First-principles data

zinc-blende AlAs [F-43m], +4.5% shear strain between [110] and [001] by DFT-PBEsol → frequency of the lowest Γ-point optical mode (negative values denote imaginary frequencies) 348.1 cm-1, direction-averaged optical dielectric constant 9.631; vs expt.: unstrained AlAs (F-43m): electronic permittivity = 8.16